- ordered CdZr₀.₅Ti₀.₅O₃ (space group R3): HSE06 calculated VBM–CBM gap 3.81 eV
- tin sulfide (SnS₂), As_S center in a sheet, 1 in 24: HSE06 (remark: doubtful) IP 6.75 eV
- TiNbCo4 (space group F-43m), neutral Ti-on-Nb antisite, 24-atom cell, from the pure elements: SCAN (remark: doubtful: it includes the strain energy of another functional's geometry) energy of formation -0.64 eV
- lanthanum silver copper silicide (La₂AgCuSi₂) (space group P-6m2): PBEsol near-Fermi-level density of states (DOS, window half-width ≈ 0.4 eV) 0.716 states/eV per atom
- tantalum tungsten silicide (TaW₃Si₈) (space group Cmmm), (010) slab, 3.9 Å film: PBE near-Fermi-level density of states (DOS, window half-width ≈ 0.2 eV) 0.991 states/eV per atom
- tantalum vanadium carbide (Ta₂VC₃) (space group P-3m1): PBE frequency of the lowest Γ-point optical mode (negative values denote imaginary frequencies) 97.27 cm-1
- In3GaSe3S (space group P3m1): PBE+D3(BJ) cell parameter a 3.925 Å, lattice parameter c 16.31 Å, density 5.212 g/cm^3, ⟨dNN⟩ 2.586 Å, mean bond length at the S site for 3-fold coordination 2.545 Å
- hafnium boride (HfB₂) (space group P-3m1), La_Hf center, 1 in 18: PET-MAD-S 1.6 (machine-learned potential) substitution energy E_sub 4.19 eV
- PbSi₅Ge₆ (space group P3m1), Ga_Si center (site 3 of 5), 20% Ga: PBE cell parameter a 4.044 Å, lattice parameter c 20.33 Å, average bond length at the dopant site (4 nearest neighbors) 2.506 Å, relative change in volume per atom 1.305 %
- magnesium zinc oxide (Mg₂ZnO₃) (space group Immm), (001) slab, 4.5 Å film: PBE+D3(BJ) IP 3.91 eV
- ordered Sn₀.₅Ge₀.₅TeSe, free-standing 2D crystal: PBEsol near-Fermi-level density of states (DOS, window half-width ≈ 0.4 eV) 0.418 states/eV per atom, mixing energy relative to isostructural SnGeSe₄ and SnGeTe₄ sheets 31.41 meV per atom
- VSiC2 (space group P3m1), (11-20) surface, 6.3 Å film: r2SCAN work function Φ 4.37 eV
- zinc-blende HfC (110) (space group F-43m), 7.1 Å film: PBE IP 3.31 eV
- WSSe (space group R3m), free-standing 2D crystal, 5 layers: SevenNet-l3i5+D3(BJ) (machine-learned potential) energy of cleavage 0.61 J/m²
- cesium phosphide (Cs₂P₃) (space group Fmmm), Sr_Cs center (10-fold site), 25% Sr: PBEsol+D3(BJ) (remark: doubtful: the moment doesn't fit the electron count, so bands are partly filled on this k-mesh) total magnetic moment per cell 0.762 μ_B, largest on-site spin moment 0.049 μ_B
- tantalum niobium carbide (TaNb₂C₃) (space group I4/mmm), (001) slab, 6.7 Å film: LDA near-Fermi-level density of states (DOS, window half-width ≈ 0.2 eV) 0.393 states/eV per atom
- K₂SbNbO₆ (space group Pmm2), V_O× center (site 5 of 5), 40-atom cell, from the pure elements: MACE-MPA-0 (machine-learned potential) energy of formation 2.54 eV
- TaSSe (space group P3m1): PBE+D3(BJ) (remark: doubtful) near-Fermi-level density of states (DOS, window half-width ≈ 0.4 eV) 0.635 states/eV per atom
- Y-Ni-Pt compound YNiPt₄ (space group Cmmm): vdW-DF-cx (remark: doubtful: it includes the strain energy of another functional's geometry) ΔEf -0.63 eV/atom
- orthorhombic GeS (space group Pnma): rev-vdW-DF2 volume 20.9 Å^3/atom [expt.: volume = 20.54 Å³/atom (diffraction)]
- double perovskite Sr₂MgWO₆ (space group I4/m), Sr_Mg× center, 40-atom cell, from the pure elements: PBE (remark: doubtful: it includes the strain energy of another functional's geometry) energy of formation 3.68 eV
- ordered AlAs₀.₅Sb₀.₅ (space group Pmn2₁): PBE+D4 volume 25.9 Å^3/atom
- Mo₂Si₃C₅ (space group Imm2): PBEsol ΔEf 0.32 eV/atom
- delta-HfN: r2SCAN near-Fermi-level density of states (DOS, window half-width ≈ 0.4 eV) 0.292 states/eV per atom, polycrystalline shear modulus in the Voigt-Reuss-Hill approximation 167.7 GPa, E_VRH 420.2 GPa, c11 622.0 GPa, c12 114.6 GPa, c44 126.3 GPa [expt.: shear modulus = 202 GPa (cubic), Young's modulus = 464 GPa (NaCl type), C11 = 679 GPa (295 K, neutron scattering), C12 = 119 GPa (295 K, neutron scattering), C44 = 150 GPa (rock salt)]
- Th-Ag compound ThAg₂ (space group P6/mmm): r2SCAN+SOC mean magnitude of the group velocity on the Fermi surface 4.487 10⁵ m/s
- YNi₂B₂C (100) (space group I4/mmm), 3.5 Å film: PBE surface energy per unit area 2.06 J/m²
- HgZn2S3 (space group P63mc), neutral Hg-on-S antisite (next to 4 Zn), 36-atom cell, from the pure elements: LDA (remark: doubtful: it includes the strain energy of another functional's geometry) energy of formation 5.07 eV
- TaNbC2 (space group R-3m), (11-20) surface, 4.7 Å film: PBEsol work function Φ 4.18 eV
- ruthenium vanadium tungsten oxide (RuV₂WO₁₀) (space group Pmn2₁): r2SCAN+rVV10 near-Fermi-level density of states (DOS, window half-width ≈ 0.4 eV) 0.223 states/eV per atom
- tantalum titanium silicide (Ta₃TiSi₄) (space group Fmmm): PBE (remark: doubtful: the cell and its end members may not have kept one structure) alloy formation enthalpy from the Cmmm parent compounds TiSi and TaSi -6.859 meV per atom
- wurtzite AlN (10-10), 5.4 Å film: rVV10 IP 5.82 eV [expt.: AlN (P63mc): ionisation energy = 9.5 eV (air-exposed epitaxial film, unchanged after sputter and anneal, synchrotron ARUPS)]
- GeSi2C2Sn (space group Cm), neutral Sn-on-Ge antisite, 36-atom cell, from the pure elements: LAK (remark: doubtful: it includes the strain energy of another functional's geometry) energy of formation 1.98 eV